Computed values

MoN2Ti (P-3m1) by PBEsol (remark: without LO-TO splitting) -> highest optical phonon frequency at Γ 622 cm⁻¹
delta-H2Ti by PBE -> enthalpy of formation -0.49 eV per atom; vs experiment: formation enthalpy = -140 kJ/mol
GeN4Si2 (P2_1/m), neutral vacant Si site (Va_Si) (site 1 of 2), 28-site supercell, all Δμ = 0 relative to the elemental phases by PBE (remark: doubtful: the run may have ended in a false, metastable or unconverged electronic or spin state) -> E_form 11.29 eV
HfMgN2 (I-42d), (110) surface plane, 3.4 Å thick film by PET-OMAD-S (machine-learned potential) -> specific surface energy 1.73 J m⁻²
AuAg (R-3m), (11-20) surface, 7.3 Å film by PW91 (remark: doubtful: it includes the strain energy of another functional's geometry) -> specific surface energy 0.90 J m⁻²
AsGa3P2 (Cmc2_1), (100) surface plane, 17.5 Å thick film by PBEsol -> valence band maximum below the vacuum level 5.11 eV
S2SnTe2Zr (P3m1), neutral antisite Sn on the S sublattice (Sn_S) (next to 3 Zr), supercell of 24 atoms by LDA -> near-Fermi-level density of states (DOS, window half-width ≈ 0.4 eV) 0.470 states/eV per atom
guanajuatite (Bi2Se3), (001) surface plane, 22.9 Å thick film by PBE+D4 -> calculated band gap E_g 1.01 eV; vs experiment: bulk Bi2Se3 (tetradymite, R-3m): band gap = 0.27 eV (298 K)
ClCu2N2Sc (P-6m2), Zr substitutional on Sc (Zr_Sc), site fraction 1/4 by r2SCAN -> lattice parameter a 3.206 Å, cell parameter along the c axis 8.755 Å, average of the 6 shortest interatomic distances from the doping site 2.241 Å, ΔV/V (per-atom volumes) 1.002 %
Al2CuTi (Pmn2_1), (100) surface plane, 6.2 Å thick film by PET-OMAD-S (machine-learned potential) -> specific surface energy 1.71 J m⁻²
CrSiTe3 (R-3), neutral native Cr interstitial (Cr_i), supercell of 30 atoms by rVV10 (remark: doubtful: the moment doesn't fit the electron count, so bands are partly filled on this k-mesh) -> net magnetic moment of the simulation cell (spin only) 23.12 μB, maximum atom-resolved spin moment 3.650 μB
C3NTi4 (Pm-3m) by r2SCAN+rVV10 -> enthalpy of formation -1.34 eV per atom
MnP-type PtSi, (010) surface plane, 3.6 Å thick film by r2SCAN (remark: doubtful: it includes the strain energy of another functional's geometry) -> specific surface energy 1.20 J m⁻²
CdI2-type I2Mg (P-3m1), atomically thin sheet, 1L by PBE+D3(BJ) -> cleaving energy 0.22 J m⁻²
Mg2Zn3O5 (R3m), Mn substituting for Zn (site 3 of 3), 11.1% Mn by PBE+U (remark: doubtful) -> calculated widest DOS gap near the Fermi level E_F 0.752 eV; vs experiment: Zn0.6Mg0.4O (alloy, wurtzite, P63mc): optical gap = 4.35 eV (film, 298 K, approximate, excitonic absorption edge, barrier layers, optical transmittance)
beta-FeB (Pnma), (010) surface, 8.8 Å film by rev-vdW-DF2 -> magnetic moment 0.58 μ_B/atom